Computed values

As measured, Mn2O3 (Ia-3) has a volume of 10.43 Å³/atom (diffraction). DFT-PBE predicts that Mn2O3 (R-3) has a volume of 10.1 Å³/atom.